[GW (G₀W₀@PBEsol)] rutile germanium(IV) oxide, [100], [001] shear strain component = +2.25%: calculated VBM–CBM gap = 3.68 eV; vs experiment: unstrained GeO2 (rutile, P42/mnm): band gap 4.6 eV (single crystal, spectroscopic ellipsometry)
[PET-MAD-S 1.6 (machine-learned potential)] NbN (P63mc), at 9 GPa: volume per atom = 12.5 Å^3/atom; vs experiment: NbN (Fm-3m) at ambient pressure: volume 10.50 Å³/atom (diffraction)
[TPSS] As2Sb2SeTe5 (Pm, No. 6): heat of formation = -0.06 eV atom⁻¹
[r²SCAN] Cd3ZnSeTe3 (R3m, No. 160): heat of formation = -0.59 eV atom⁻¹
[optB88-vdW] ScSbSe2Te (R3m, No. 160): harmonic average of the effective mass of holes over crystal directions = 0.263 m_0, shear modulus (VRH average) = 21.98 GPa, E_VRH = 54.87 GPa, elastic modulus C11 = 81.51 GPa, elastic modulus C12 = 24.94 GPa
[GGA-PBEsol] Ga5AlN6 (Cm, No. 8), +2.4% (010) biaxial strain: longest Al–X distance (X = first-shell neighbor) = 1.930 Å, strain along the (010) plane normal = -1.180 %
[GGA-PBEsol] Pb2ZrTiO6 (P4mm), -3% biaxial strain in the (100) plane, other dimensions held: lowest optical phonon frequency at Γ (imaginary shown as negative) = -67.24 cm⁻¹, orientationally averaged electronic relative permittivity εr,∞ = 6.848, orientationally averaged refractive index in the long-wavelength limit = 2.617; vs experiment: PbZr0.5Ti0.5O3 (alloy, P4mm): refractive index 2.54 (film, ellipsometry at 633 nm); PbZr0.5Ti0.5O3 (perovskite, P4mm): electronic permittivity 5.64 (film, spectroscopic ellipsometry)
[GGA-PBE] ZrSi2O6 (C222), +2% uniaxial strain along [100], other dimensions held: effective mass of electrons = 0.65 m_0